Task: estimate the r2SCAN meta-GGA result for the NbZr₁₁Cs₂Te₈(001) surface (P4mm).
Answer: surface formation energy 0.22 J/m²

Task: estimate the DD-r2SCANH with spin-orbit coupling result for AlLuO₃ (R3c).
Answer: theoretical E_gap 8.37 eV

Q: What does HSE06+D3 give for BiYO₂S (P3m1)?
A: The magnetization M is 0.00 μB/atom.

Q: What does r2SCAN meta-GGA give for Cu₂NiZrAs₂ (P3̄m1)?
A: The magnetization M is 0.00 μB/atom.

Task: estimate the VASP (PBEsol with hybrid band edges) result for GaSb (dopant: Cd, doping density: 10^20.01/cm³, growth: 700 °C at anion share 0.9).
Answer: log₁₀(p/cm⁻³) 20.01, acceptor transition level relative to the VBM 0.0118 eV, log₁₀(solubility/cm⁻³) 20.02 and supersaturation expressed as a chemical potential difference -0.00426 eV

Task: estimate the DFT (PBE) result for TcNb (Pm3̄m).
Answer: formation energy per atom -0.35 eV atom⁻¹

Task: estimate the r2SCAN meta-GGA result for Ac₄As₄O₁₃ (P1).
Answer: ρ 6.98 g cm⁻³, formation energy ΔEcp relative to the most competing phases 32 meV per atom and cohesive energy Ec 5.64 eV atom⁻¹

Task: estimate the r2SCAN+rVV10 result for Al₁₀Sr₂Rb₃Ge₂ (I4/mmm).
Answer: theoretical E_gap 0.00 eV

Q: What does r2SCAN+rVV10 give for NaSbSe₂ (C2/c)?
A: The ρ is 4.76 g cm⁻³, the formation energy ΔEcp relative to the most competing phases is -55 meV per atom and the cohesive energy Ec is 3.08 eV atom⁻¹.
Experimentally, NaSbSe2 (β, NaCl type, high-temperature modification, Fm-3m) has a density of 4.73 g/cm³ (X-ray density).

Task: estimate the r2SCAN meta-GGA result for Sn₄Rh (Ccce).
Answer: magnetization M 0.00 μB/atom

Task: estimate the DD-r2SCANH with spin-orbit coupling result for PbOF (C2/c).
Answer: theoretical E_gap 2.27 eV

Q: What does r2SCAN+rVV10 give for SnMgLaSb (P4/nmm)?
A: The magnetization M is 0.00 μB/atom.

Q: What does r2SCAN meta-GGA give for the Ir₂KB₂H(001) surface (I4mm)?
A: The surface formation energy is 0.47 J/m².

Q: What does our DFT code (r2SCAN) give for SnS (dopant: Na, doping density: 10^18.56/cm³, growth: 300 °C at anion share 1) (remark: in holes, at the solubility limit)?
A: The base-10 logarithm of the doping limit per cm³ is 20.09.

Task: estimate the DFT-LDA result for Pb₃Cl₂F₄ (I4/mmm).
Answer: ρ 7.83 g cm⁻³

Q: What does r2SCAN meta-GGA give for NaLuTe2 (P-3m1)?
A: The ρ is 6.10 g cm⁻³, the formation energy ΔEcp relative to the most competing phases is 8 meV per atom and the cohesive energy Ec is 3.98 eV atom⁻¹.

Q: What does a hybrid's calculation of manganese's light (HSE06 ΔSCF on r2SCAN+U's structure, scaled to measurement) give for CaMg2F6 (Pnma)?
A: The Mn²⁺ emission energy is 2.52 eV.

Task: estimate the VASP (PBEsol) result for GaAs with 32% AlAs, doped with 10^18.85 cm⁻³ Be, grown at 600 °C with anion share 0.5 (remark: in holes, at the solubility limit).
Answer: base-10 logarithm of the doping limit per cm³ 20.14

Task: estimate the r2SCAN meta-GGA result for ReMoP (Pnma).
Answer: volume 14.0 Å³/atom

Q: What does r2SCAN meta-GGA give for the (100) surface of AcPtSb (F-43m)?
A: The surface formation energy is 0.65 J/m².

Task: estimate the r2SCAN+rVV10 result for GaVO4 (Cmcm).
Answer: formation energy per atom -2.37 eV atom⁻¹

Task: estimate the PET-MAD result for the (100) surface of Ni3ZnN (Pm-3m).
Answer: MLIP transition-state energy for NH₃ dissociation on MLIP-relaxed structures 0.19 eV, MLIP molecular adsorption energy of NH₃ (MLIP-relaxed structures) -1.22 eV and machine-learned force field (MLFF) energy of side-by-side NH₃ dissociation products at MLFF-optimized geometries -1.13 eV

Task: estimate the r2SCAN+rVV10 result for the Tl₂O(0001) surface (R3̄m).
Answer: surface formation energy 0.19 J/m²

Task: estimate the r2SCAN meta-GGA result for cubic AlK₃F₆.
Answer: volume 15.6 Å³/atom

Task: estimate the r2SCAN meta-GGA result for Ca3Cu2Si2 (C2/m).
Answer: formation energy per atom -0.42 eV atom⁻¹

Task: estimate the VASP (PBEsol) result for GaSb (dopant: Zn, doping density: 10^19.05/cm³, growth: 700 °C at anion share 0.6).
Answer: log₁₀(p/cm⁻³) 19.54, acceptor transition level relative to the VBM 0.0105 eV, log10 of the compensating charge density in cm⁻³ 14.86 and supersaturation expressed as a chemical potential difference -0.774 eV

Task: estimate the r2SCAN meta-GGA result for LiAlSi2N4 (I-4).
Answer: theoretical E_gap 3.88 eV

Task: estimate the r2SCAN meta-GGA result for Ru₃Sc₂Y₂H₂ (I4/mmm).
Answer: formation energy per atom -0.52 eV atom⁻¹

Q: What does HSE06 hybrid DFT give for Sr3GaN3 (P63/m)?
A: The theoretical E_gap is 1.43 eV.

Task: estimate the r2SCAN meta-GGA result for Li3OCl (R-3m).
Answer: magnetization M 0.00 μB/atom

Task: estimate the HSE06 hybrid DFT result for ZnCuBr₃ (C222).
Answer: theoretical minimum vertical gap between the valence and conduction bands 2.97 eV

Q: What does r2SCAN meta-GGA give for HfO2: monoclinic HfO2 with 1 Al added, and 1 Hf and 2 O removed, in charge state +1, structure 613417?
A: The energy relative to the starting structure is -0.18 eV.